Computed values

PBEsol, Reuss's bound at 300 K gives BeNi8ThSi4 [No. 140] a B_R (300 K, PBEsol) of 193.1 GPa.
PBEsol, Reuss's bound at 300 K predicts that Nb4Co2O13 [No. 12] has a B_R (300 K, PBEsol) of 178 GPa.
PBEsol, Reuss's bound at 300 K gives PbFCl-type BaIF a B_R (300 K, PBEsol) of 24.4 GPa. Experimentally, it has a bulk modulus of 36 GPa (powder, high-pressure X-ray diffraction).
PBEsol, Reuss's bound at 300 K predicts that Th5Pt2In4 [Pbam] has a B_R (300 K, PBEsol) of 88 GPa.
PBEsol, Reuss's bound at 300 K gives Sc5As3P [No. 129] a B_R (300 K, PBEsol) of 89 GPa.